GdZnGa (space group P6₃/mmc) by PBEsol+SOC → D(E) averaged from about 0.2 eV below to about 0.2 eV above EF 0.511 states/eV per atom, maximum site-projected spin moment 6.824 μB, magnitude of the largest atomic orbital magnetic moment 0.043 μB
Ta₄Re (space group I4/m), at 15 GPa by r2SCAN → volume per atom 16 Å³/atom
ordered Sc₄.₅Al₁.₅N (space group P3̄m1), at 8 GPa by PBEsol (remark: doubtful: the average over energy may be far from the value at the Fermi level itself, and can even change the other way) → D(E) averaged from about 0.4 eV below to about 0.4 eV above EF 0.700 states/eV per atom
SrCoAl₂ (space group P2₁/m) by HSE06 → calculated E_gap 0.0 eV
Cu₂SiSe₃ (space group Cc), -0.8% biaxial strain in the (010) plane by PBEsol → conduction-band effective mass 0.06 m₀
La₃Si₂ (space group P4/mbm) by LDA → D(E) averaged from about 0.2 eV below to about 0.2 eV above EF 1.142 states/eV per atom
Mg2VO3 (space group P-3m1) by MN15-L (remark: doubtful: a missing or small moment may come from starting with too little spin, or none) → D(E) averaged from about 0.2 eV below to about 0.2 eV above EF 0.267 states/eV per atom
Na3PuO4 (space group Fmmm), +2.4% biaxial strain in the (001) plane by SOGGA → net magnetization 0.4 Bohr magnetons per atom
VFeRhPt (space group Pmmm) by PBEsol (remark: doubtful) → D(E) averaged from about 0.2 eV below to about 0.2 eV above EF 0.585 states/eV per atom, Fermi velocity averaged over the Fermi surface 3.482 10⁵ m/s, spin polarization around the Fermi energy -51.13 %, maximum site-projected spin moment 2.455 μB, magnetocrystalline anisotropy energy (positive for an easy axis) -0.549 meV atom⁻¹, magnetocrystalline anisotropy energy density (positive for an easy axis) -6.704 MJ/m³
YNiS₃ (space group Pnma), -1% biaxial strain in the (001) plane by PBEsol → volume per atom 17 Å³/atom
C40 VSi₂ (space group P6₂22), -0.5% biaxial strain in the (11-20) plane by PBEsol → volume per atom 12 Å³/atom; vs expt.: unstrained VSi2 (P6422): volume 12.82 Å³/atom (diffraction)
4H-ZnS (space group P63mc), -3% uniaxial strain along [1-100] by PET-MAD-S 1.6 (machine-learned potential) → elastic strain energy 5.120 meV atom⁻¹, uniaxial stress σ (positive in tension) -2.752 GPa
Hf₄MnCu (space group P4/mmm), +1% uniaxial strain along [100] by PBEsol (remark: doubtful) → net magnetization 0.1 Bohr magnetons per atom
Al₂Te₃ (space group I4₁md) by mBEEF → volume per atom 37 Å³/atom
NiRh₂S₄ (space group Fd3̄m) by PET-OMat-S (machine-learned potential) → formation energy from the elements -0.5 eV per atom
Pd₃CuIn₂ (space group P3m1) by SevenNet-0 (machine-learned potential) (remark: without LO-TO splitting) → highest optical phonon frequency at Γ 205 1/cm
Ti₂GaC (space group R3m), -2% uniaxial strain along [1-100] by PBEsol → D(E) averaged from about 0.2 eV below to about 0.2 eV above EF 0.332 states/eV per atom, Fermi velocity averaged over the Fermi surface 4.263 10⁵ m/s, elastic strain energy 5.102 meV atom⁻¹, uniaxial stress σ (positive in tension) -6.098 GPa
K₂CdSiTe₄ (space group Fmm2) by PET-MAD-S 1.6 (machine-learned potential) → volume per atom 33 Å³/atom
wolframite-type MgWO4 (space group P2/c), -1.5% uniaxial strain along [010] by HSE06 → conduction-band effective mass 2.51 m₀
ZrTa₄Mo (space group Amm2), -3% biaxial strain in the (010) plane by CHGNet 0.3.0 (machine-learned potential) → volume per atom 18 Å³/atom
Ti₂CrIr₂NiAl₂ (space group P4̄m2) by PBEsol → formation energy from the elements -0.7 eV per atom
Hg3S2Se (space group R3m) by r2SCAN → isotropic shear modulus μ (Hill approximation) 14.01 GPa, VRH-averaged elastic modulus E 38.73 GPa, C11 75.03 GPa, C12 48.47 GPa, C13 40.40 GPa, C33 86.45 GPa
CsRb₃Pd₂H₈ (space group P4̄) by HSEsol → calculated E_gap 4.2 eV
PdAu₃Sn₆ (space group P3m1) by SevenNet-0 (machine-learned potential) → K0 64 GPa